monoclinic LaNbO4; PBE+D3; electronic permittivity: 4.75
η-AuSn4 (space group Ccce, No. 68); vdW-DF-cx; volume: 25.1 Å³ per atom; vs experiment: AuSn4 (Aea2): volume = 24.84 Å³/atom (diffraction)
cubic SiP2O7 (space group Pa-3, No. 205); DFT-PBEsol; highest phonon at Γ with LO-TO splitting: 1327 cm⁻¹
zinc-blende HgTe; vdW-DF-cx (remark: without LO-TO splitting); highest zone-center phonon: 107 cm⁻¹; vs experiment: HgTe (zinc blende, F-43m): highest zone-centre phonon = 116 cm⁻¹ (film, 1.5 K, resonant Raman scattering)
ceria (CeO2); vdW-DF-cx (remark: without LO-TO splitting); highest zone-center phonon: 434 cm⁻¹; vs experiment: highest zone-centre phonon = 465 cm⁻¹ (fluorite)
TlCr5Se8 (thallium chromium selenide) (space group C2/m, No. 12), r2SCAN-optimized structure; DFT-HSE06; computed band gap: 0.89 eV
Mo2S3 (molybdenum sulfide) (space group P21/m, No. 11); r2SCAN+D3; lattice constant a: 6.090 Å; lattice constant b: 3.190 Å; lattice constant c: 8.627 Å; cell angle β: 102.48 degrees
NaYTe4O10 (space group P42/nbc, No. 133); BLYP; computed least direct gap: 3.06 eV
Sc-Co compound Sc2Co (space group I4/mcm, No. 140); revTPSS; spin moment of Sc: 0.00 μB; spin moment of Co: 0.00 μB
BiMn2O5 (space group Pbam); DFT-HSE06; formation energy: -1.61 eV per atom
HgIn2S4 (space group Fd-3m); r2SCANh; computed band gap: 1.53 eV; vs experiment: band gap = 2.0 eV (spinel)
C15 YIr2 (space group Fd-3m, No. 227); BEEF-vdW; lattice constant a: 7.602 Å; vs experiment: a = 7.5 Å (diffraction)